Calculated properties

Crystal, Space group, Case, Functional, Remark, Result, expt.
orthorhombic STe2Zn3, C222, -2.25% (001) biaxial strain, MS2, -, calculated bandgap 0.51 eV, -
scheelite-type calcium molybdate, I4_1/a, at a pressure of 6 GPa, PBEsol, -, V/N 12.0 Å³/atom, CaMoO4 (I41/a) at ambient pressure: volume 12.98 Å³/atom (diffraction)
tetragonal ordered Cd0.5Zn0.5Te, P-4m2, -, r2SCAN, -, effective mass of electrons 0.10 m_0, -
trigonal O6RuTi2, P312, -0.75% (0001) biaxial strain, mBEEF, -, net magnetization 0.22 Bohr magnetons per atom, -
orthorhombic K2O4PTl, Imm2, -0.75% (001) biaxial strain, HSE06, -, "calculated direct gap Eg,dir 5.046 eV; hole effective mass mh* harmonically averaged over directions 1.150 m_0; E_strain 0.578 meV per atom; ⟨σ∥⟩ (tension positive) -0.564 GPa", -
orthorhombic Ir4RuSi5, Cmmm, -, PET-OMat-S (machine-learned potential), -, enthalpy of formation -0.38 eV per atom, -
W2RuPt9, P4/mmm, -, PET-OMat-S (machine-learned potential), without LO-TO splitting, highest Γ-point phonon frequency 169 1/cm, -
tetragonal MnPd2Pt, P4/mmm, -, WC, -, net magnetization 1.03 Bohr magnetons per atom, -
triclinic O12Se4TeTi, P-1, -, LAK, doubtful: it includes the strain energy of another functional's geometry, enthalpy of formation -1.29 eV per atom, -
HfVS3Te, P3m1, -, rev-vdW-DF2, -, N(E) within ~0.2 eV of EF 0.439 states/eV per atom; spin polarization ratio near the Fermi energy 64.58 %; maximum site-projected spin moment 1.131 Bohr magnetons, -
monoclinic As2CrCsS7, C2, -, LDA, not the ground state, calculated bandgap 0.53 eV, -
monoclinic As2BaGeSr, P2_1, "biaxially strained by +1.5% in the (001) plane, cell otherwise fixed", HSE06, -, calculated bandgap 1.01 eV, -